compound & symmetry & method & mean atomic volume [Å3/atom] & experiment \\
\hline
FeCo3PdNi3 & P4mm & PBE & 11.6 & - \\
beta-GaAlO3 & C2/m & SevenNet-l3i5 (machine-learned potential) & 10.2 & - \\
FeCoNi & Imm2 & LDA & 10.2 & - \\
PaSO & F$\bar{4}$3m & MACE-MPA-0 (machine-learned potential) & 18.4 & - \\
wurtzite ZnS & - & PBEsol & 19.2 & volume 19.81 Å³/atom (diffraction) \\
LaAlNb$_2$O$_8$ & Cm & r²SCAN & 14.5 & - \\
LiAgTa2O6 & R32 & MACE-MPA-0 (machine-learned potential) & 11.8 & - \\
Mg$_4$ZrGeO$_8$ & I$\bar{4}$ & MACE-MPA-0+D3(BJ) (machine-learned potential) & 13.2 & - \\
Na$_2$Cd$_3$Se$_3$S & R3m & PET-OMAD-S (machine-learned potential) & 26.8 & - \\
Al2PbGeI2 & P3m1 & PBE+D3 & 29.2 & - \\
ilmenite-type MgSnO$_3$ & R$\bar{3}$ & r2SCAN+D3(BJ)-ATM & 11.2 & - \\
Al6As2PSb3 & Cm & MACE-MPA-0 (machine-learned potential) & 25.8 & - \\
PtTe & R$\bar{3}$m & PBEsol & 22.5 & volume 22.65 Å³/atom (diffraction) \\
ordered K$_{0.75}$Na$_{0.25}$ & Fm$\bar{3}$m & PBE & 57.6 & - \\
Sr$_2$TaTiO$_6$ & Fm$\bar{3}$m & PBE & 12.9 & - \\
alpha-CeIr$_2$Si$_2$ & - & PET-OMat-S (machine-learned potential) & 17.1 & volume 17.00 Å³/atom (diffraction) \\